Calculated properties

Q: What does rVV10 give for CdSn₂I₆ in C2/m (+1% strain applied along the [100] axis)?
A: The energy relative to the unstrained structure is 0.162 meV per atom and the uniaxial stress (tension positive) is 0.139 GPa.

Q: What does HSE12 give for perovskite SrFeO₃?
A: The calculated band gap is 0.00 eV.
When SrFeO3 (Pm-3m) is measured, the band gap is 0.0 eV (film, ellipsometry).

Task: estimate the HSEsol result for VGeSb in I4mm (on the lattice of VGeAs) (remark: without LO-TO splitting).
Answer: ω_max(Γ) 329 cm-1

Task: estimate the rVV10 result for SnTe in R-3m.
Answer: softest optical mode frequency at q = 0 (negative if unstable) 43.92 cm-1

Task: estimate the DFT-PBEsol result for Pd₂CuGa in P4/mmm.
Answer: θ_D^el 362.2 K

Q: What does DFT-PBEsol give for RbFeF₆ in R3̄m (remark: doubtful)?
A: The electron band mass is 5.63 m_e.

Q: What does DFT-HSE06 give for Al₄HfTiO₁₀ in Amm2?
A: The calculated lowest direct band-gap energy E_dir is 5.149 eV.

Q: What does BEEF-vdW give for YNbO4 in F-43m?
A: The calculated band gap is 4.05 eV.
Experiment gives YNbO4 (monoclinic fergusonite, C2/c) a band gap of 4.56 eV (powder, 300 K, diffuse reflectance).

Q: What does PBEsol+D3(BJ) give for InAuI₂ in C2/m (remark: without LO-TO splitting)?
A: The ω_max(Γ) is 192 cm-1.

Task: estimate the DFT-r2SCAN result for Ca8Pd3Au in P422 (remark: without LO-TO splitting).
Answer: ω_max(Γ) 210 cm-1

Q: What does BEEF-vdW give for Ba2BiTaO6 in C2/m (-1% uniaxial strain along [001])?
A: The volume is 16.2 Å3/atom.

Task: estimate the PET-OMat-S (machine-learned potential) result for Sn₅S₂Se₂Te in R3m ((101̄0)-plane biaxial strain: +1.2%).
Answer: volume 28.1 Å3/atom

Task: estimate the PET-OMAD-S (machine-learned potential) result for CaZn₂O₃ in P31m.
Answer: G_Hill 27.39 GPa, E_VRH 76.08 GPa, single-crystal elastic constant C11 153.8 GPa, single-crystal elastic constant C12 100.8 GPa, single-crystal elastic constant C13 94.02 GPa and single-crystal elastic constant C33 144.2 GPa

Task: estimate the DFT-r2SCAN result for InAlP₂ in R3m ((112̄0)-plane biaxial strain: +3%).
Answer: softest optical mode frequency at q = 0 (negative if unstable) 51.34 cm-1, average electronic part of the relative permittivity 8.583 and static refractive index n(0) averaged over directions 2.930
Experimentally, InAlP2 (alloy, F-43m) has a refractive index of 2.9251 (film, at 1735.21 nm, spectroscopic ellipsometry at 1.735 µm).

Task: estimate the DFT-r2SCAN result for AgMgBi in C2/m.
Answer: mean Mg-site bond distance (CN = 8) 3.008 Å

Q: What does DD-RSH-CAM+SOC give for RbYS₂ in P6₃/mmc?
A: The calculated lowest direct band-gap energy E_dir is 4.807 eV.